Calculated properties

1. silver gallium disulfide [Ama2, #40]: PBEsol volume 21.4 Å³/atom; vs expt.: AgGaS2 (I-42d): volume = 21.30 Å³/atom (diffraction)
2. omega-phase titanium, +0.8% biaxial strain in the (11-20) plane: MACE-MPA-0 (machine-learned potential) lowest optical phonon at the zone centre (negative if imaginary) 84.11 cm⁻¹
3. MgZn [Pm-3m], at 5 GPa: r2SCAN lattice constant a 3.178 Å, density 4.641 g/cm³, mean distance to the nearest neighbour 2.752 Å, shortest distance from Zn to another atom 2.752 Å
4. Ge1 O4 Zn3 [R3m, #160], -1% biaxial strain in the (0001) plane: rev-vdW-DF2 mean electron effective mass 0.16 m_e
5. Co1 Ru1 [Cm, #8]: PET-OMat-S (machine-learned potential) bulk modulus 193 GPa
6. Cl2 H4 Mg1 O2 [C2/m, #12]: GW (G0W0 from PBE) calculated band gap 8.34 eV
7. antifluorite diberyllium carbide: r2SCAN Poisson's ratio (Hill average) 0.079, longitudinal speed of sound in a polycrystal 14.56 km/s, transverse speed of sound in a polycrystal 9.848 km/s, elastic Debye temperature 1692 K; vs expt.: Poisson's ratio = 0.1
8. Fe4PbSi3 [R3]: rSCAN density of states within about 0.2 eV of the Fermi level 0.697 states/eV per atom, spin polarisation near the Fermi level -49.39 %, largest spin moment on one atom 1.917 μB
9. Ag1 Fe3 [Pm-3m, #221]: r2SCAN formation energy 0.33 eV/atom
10. C2 Ti1 V1 [R-3m, #166]: WC density of states within about 0.2 eV of the Fermi level 0.418 states/eV per atom, mean Fermi velocity 4.080 10⁵ m/s
11. Hf2 O6 Ti1 [P-3m1, #164]: r2SCAN mean electron effective mass 2.24 m_e
12. ordered As0.5P1.5Ga0.5Al0.5 [P3m1, #156]: PBE formation energy -0.15 eV/atom
13. Mn3HgSeSTe2 [P3m1]: PBEsol formation energy -0.08 eV/atom
14. Al1 O6 Sc1 Y2 [P-6m2, #187], -0.5% biaxial strain in the (0001) plane: LDA volume 12.1 Å³/atom
15. Fe1 Mn1 Ni5 Pd1 [P4/mmm, #123], -0.8% biaxial strain in the (100) plane: PBEsol net magnetic moment 1.22 μB/atom
16. hafnium germanate [Cmmm, #65], +2% biaxial strain in the (001) plane: SevenNet-0 (machine-learned potential) energy relative to the unstrained cell 9.537 meV/atom, mean in-plane stress, positive in tension 6.562 GPa
17. thallium monoiodide, 2D slab, +3% biaxial strain in its plane: PBE calculated smallest direct gap 2.884 eV
18. ordered HfS0.75Te0.75Se0.5, 2D slab, -2% biaxial strain in its plane: PBEsol (remark: doubtful) work function 5.06 eV
19. Nb2CN [P4/nmm]: r2SCAN lattice constant a 3.142 Å, lattice constant c 8.916 Å, density 7.993 g/cm³, mean distance to the nearest neighbour 2.201 Å
20. Ga1 Mn1 [P213, #198]: PBEsol (remark: doubtful) density of states within about 0.2 eV of the Fermi level 0.891 states/eV per atom
21. LaFeO3 [Pm-3m]: MACE-MPA-0 (machine-learned potential) volume 12.3 Å³/atom; vs expt.: LaFeO3 (Pnma): volume = 12.10 Å³/atom (50 K, diffraction)
22. 15R-carborundum, +2.4% biaxial strain in the (0001) plane: GFN1-xTB (tight binding) hole mass (harmonic mean over directions) 0.759 m_e, energy relative to the unstrained cell 19.08 meV/atom, mean in-plane stress, positive in tension 10.83 GPa; vs expt.: SiC (6H, P63mc): hole mass = 1 m_e (p-type, Hall measurements)
23. ordered MgSn0.5Ge0.5O3 [R3, #146]: HSE06@PBE calculated band gap 4.89 eV
24. N3 Nb2 Ti1 [I4/mmm, #139], +2% uniaxial strain along [110]: PBE mean transverse strain -0.309 %